Calculated properties

[HSEsol] SbIn3Se6 (P21/m), on the lattice of SbIn3S6: calculated direct gap E_g,dir = 1.670 eV
[PBEsol] CaIn2Bi2 (P63/mmc): C44 = 16.94 GPa, isotropic Poisson ratio (VRH) = 0.291, longitudinal wave speed c_L in a polycrystal = 2.952 km/s, isotropic aggregate V_S = 1.603 km/s, Debye temperature (elastic) = 165.1 K
[HISS] NbPd (P4/nmm): density of states N(E) averaged over approximately E_F ± 0.2 eV = 0.511 states/eV per atom, ⟨v_F⟩ = 4.861 10⁵ m/s, arithmetic mean of the Voigt and Reuss shear moduli = 58.46 GPa, Young's modulus (Voigt–Reuss–Hill average) = 160.7 GPa, C11 = 258.2 GPa, C12 = 235.5 GPa
[MS0] V15Fe (Cmmm), under an applied pressure of 16 GPa: density of states N(E) averaged over approximately E_F ± 0.4 eV = 1.326 states/eV per atom
[r2SCAN] LuAgS2 (I41md), under an applied pressure of 6 GPa: conduction-band effective mass = 0.58 m_0
[HSE06] SrCaCuO2F2 (Cmcm), cell parameters taken from SrPbCuO2F2: calculated energy band gap = 0.0 eV
[rev-vdW-DF2] In2ZrI6 (R-3) (remark: doubtful): hole eff. mass (directional harmonic avg.) = 0.648 m_0
[LDA+U] Pr3Sn (Pm-3m): net magnetization = 2.3 μB per atom
[r2SCAN] In6N2P3As (Cm): calculated energy band gap = 0.0 eV
[PET-OMAD-S (machine-learned potential)] InAl3N2As2 (Cmm2) (remark: doubtful: it relaxed to a cell whose proportions differ from the given one's by over 8%; without LO-TO splitting): highest-frequency Γ mode without LO–TO splitting = 539 1/cm
[PBEsol] α-NbO2 (I41/a): K_0 = 231 GPa; vs experiment: bulk modulus = 236 GPa (distorted rutile (alpha), single crystal, ultrasonic measurements)
[PET-OMat-S (machine-learned potential)] TaMo2W3Al2 (C2): mean atomic volume = 16 Å^3/atom
[r2SCAN+D3(BJ)] C18H14O2S2 (P-1), under an applied pressure of 1 GPa: lattice constant a = 3.686 angstrom, unit-cell edge length b = 9.685 angstrom, lattice constant c = 10.40 angstrom, theoretical density = 1.577 g cm⁻³, mean NN distance = 1.165 angstrom, shortest bond length from H to its first coordination sphere = 1.081 angstrom
[PBEsol] K2NaLaF6 (I4/m): E_f = -3.3 eV atom⁻¹
[PBEsol+D3(BJ)] Ga3PAsSb (P3m1): mean atomic volume = 23 Å^3/atom
[r2SCAN] Cd3Be2Te5 (Imm2): conduction-band effective mass = 0.14 m_0
[rSCAN] InGa7Se7S (P3m1), at 3 GPa: calculated energy band gap = 1.2 eV
[r2SCAN] Au2SnBi (P-6m2), P-6m2 configuration, 50% heteroatomic pairs: density of states N(E) averaged over approximately E_F ± 0.4 eV = 0.392 states/eV per atom, energy relative to the P3m1 ordering = 0.682 meV per atom
[PET-OMat-S (machine-learned potential)] V3Cr3Ge2 (R32): C44 = 106.7 GPa, isotropic Poisson ratio (VRH) = 0.276, longitudinal wave speed c_L in a polycrystal = 6.816 km/s, isotropic aggregate V_S = 3.794 km/s, Debye temperature (elastic) = 539.3 K
[r2SCAN] Ti2TaV3C4 (P-3m1), under an applied pressure of 16 GPa: ΔV/V = -6.908 %
[PBEsol] NaAgI6 (P-1): E_f = -0.6 eV atom⁻¹
[HSE06] lithium potassium tungstate (I-4): calculated energy band gap = 6.4 eV
[PBEsol] AlSe, sheet, -1% biaxial strain in its plane (remark: without LO-TO splitting): highest-frequency Γ mode without LO–TO splitting = 461 1/cm
[r2SCAN] Mg4HgSe5 (R-3m), cell parameters taken from Mg4HgS5: median of the energy distribution of optical transitions = 6.069 eV